DFT results

Within DFT-r2SCAN, the (001) surface of monoclinic VNbO4 in C2/m, monoclinic (6.2-Å-thick slab) is found to have a net magnetic moment μ of 0.3 Bohr magnetons per atom.
cubic Zr3VN4 in Pm-3m, cubic was studied in DFT-PBEsol (remark: not the ground state), where its net magnetic moment μ equals 0.2 Bohr magnetons per atom.
The (110) surface of cubic VMnAl2 in F-43m, cubic (4.1-Å-thick slab) was studied in r2SCAN+rVV10 (remark: doubtful), where its net magnetic moment μ equals 0.5 Bohr magnetons per atom.
The (100) surface of tetragonal VCoPtPd in I-4m2, tetragonal (9.3-Å-thick slab) was studied in DFT-PBEsol (remark: doubtful), where its net magnetic moment μ equals 0.1 Bohr magnetons per atom.
tetragonal Co2NiAg in P4mm, tetragonal was studied in GAM, where its net magnetic moment μ equals 1.0 Bohr magnetons per atom.
Within DFT-PBEsol, a film, in (110) orientation, of LaO (~10 Å thick, outermost La replaced by Er) is found to have a net magnetic moment μ of 0.3 Bohr magnetons per atom.
Within OFR2, L21 TaCo2Al is found to have a net magnetic moment μ of 0.5 Bohr magnetons per atom. In the lab, it shows a saturation moment per atom of 0.375 μB.
Within DFT-PBEsol, SmTl in Pm-3m is found to have a net magnetic moment μ of 3.0 Bohr magnetons per atom.
The (100) surface of TlNiO3 in Pnma (5.3 Å film) was studied in DFT-PBEsol, where its net magnetic moment μ equals 0.2 Bohr magnetons per atom.
Within DFT (LDA), Heusler MnRu2Sb is found to have a net magnetic moment μ of 1.0 Bohr magnetons per atom.
The (10-10) surface of hexagonal CuAuO2 in P6_3/mmc, hexagonal (10.3-Å-thick slab) was studied in DFT-HSE06, where its net magnetic moment μ equals 0.1 Bohr magnetons per atom.
Within DFT-PBEsol, the (001) surface of Fe4Co in Fmmm (9.9 Å film) is found to have a net magnetic moment μ of 2.4 Bohr magnetons per atom.
Within DFT-HSE06, MnGe in P6/mmm is found to have a net magnetic moment μ of 1.4 Bohr magnetons per atom. Experimentally, MnGe (cubic B20 (FeSi type), P213) has a saturation moment per atom of 1 μB (ceramic, high-field magnetisation).
The (100) surface of WV2O6 in P42/mnm (7.0 Å film) was studied in DFT-r2SCAN (remark: doubtful: the run may have ended in a false, metastable or unconverged electronic or spin state), where its net magnetic moment μ equals 0.4 Bohr magnetons per atom.
The (110) surface of tetragonal Fe4Pt3Ni in P4/mmm, tetragonal (3.8-Å-thick slab) was studied in DFT-r2SCAN, where its net magnetic moment μ equals 1.9 Bohr magnetons per atom.
Within HSE12, the (100) surface of tetragonal SrMnGe in P4/nmm, tetragonal (6.0-Å-thick slab) is found to have a net magnetic moment μ of 1.1 Bohr magnetons per atom.
Within HSE03, the (110) surface of cubic IrCoCuAl in F-43m, cubic (6.2-Å-thick slab) is found to have a net magnetic moment μ of 0.5 Bohr magnetons per atom.
The (010) surface of monoclinic Cr2Ag2SbS6 in C2/m, monoclinic (10.7-Å-thick slab) was studied in DFT-HSE06, where its net magnetic moment μ equals 0.5 Bohr magnetons per atom.
Within DFT-r2SCAN, a sheet of MoVPt2Se8 in P2 (1 layer) (remark: doubtful) is found to have a net magnetic moment μ of 0.1 Bohr magnetons per atom.
Within DFT-PBEsol, rhombohedral Mn3Cr7FeSi5 in R3m, rhombohedral (remark: doubtful) is found to have a net magnetic moment μ of 0.1 Bohr magnetons per atom.
The (10-10) surface of trigonal BaCoO2 in P3_121, trigonal (6.6-Å-thick slab) was studied in DFT-r2SCAN, where its net magnetic moment μ equals 0.8 Bohr magnetons per atom.
Within rVV10, a sheet of MnNb2S6 in C2/m (1 layer) (remark: not the ground state) is found to have a net magnetic moment μ of 0.3 Bohr magnetons per atom.
Within DFT-PBEsol, a film, in (100) orientation, of La2ScGe2 (film thickness ~8 Å, plane indexed on the ordered lattice, Ce replacing the outermost La atoms) is found to have a net magnetic moment μ of 0.3 Bohr magnetons per atom.
Within DFT-PBEsol, the (11-20) surface of Co3Pd3Ni in R3m (3.9 Å film) is found to have a net magnetic moment μ of 1.1 Bohr magnetons per atom.
Within DFT-HSE06, Cu3Ta2O8 in P-1 (remark: not the ground state) is found to have a net magnetic moment μ of 0.2 Bohr magnetons per atom.
orthorhombic Na2MnBr2Cl2 in Pmm2, orthorhombic was studied in DFT-r2SCAN, where its net magnetic moment μ equals 0.7 Bohr magnetons per atom.
The (100) surface of tetragonal BaCoSi in P4/nmm, tetragonal (9.7-Å-thick slab) was studied in r2SCAN+rVV10, where its net magnetic moment μ equals 0.1 Bohr magnetons per atom.
hexagonal GdPtP in P-6m2, hexagonal was studied in DFT-HSE06, where its net magnetic moment μ equals 2.4 Bohr magnetons per atom.
Within rVV10, trigonal RuPd2O6 in P-31m, trigonal is found to have a net magnetic moment μ of 0.2 Bohr magnetons per atom.
The (110) surface of D03 Mg3Pr (5.2-Å-thick slab) was studied in PBEsol+SOC, where its net magnetic moment μ equals 0.7 Bohr magnetons per atom.
Within r2SCAN+D3(BJ), an isolated sheet of trigonal Mg2VI6 in P-31m, trigonal (1-layer slab) is found to have a net magnetic moment μ of 0.3 Bohr magnetons per atom.
The (110) surface of Ti3In in Fm-3m (6.9 Å film) was studied in DFT-HSE06 (remark: doubtful: the cell's symmetry or starting geometry may have kept it from a lower structure), where its net magnetic moment μ equals 1.0 Bohr magnetons per atom.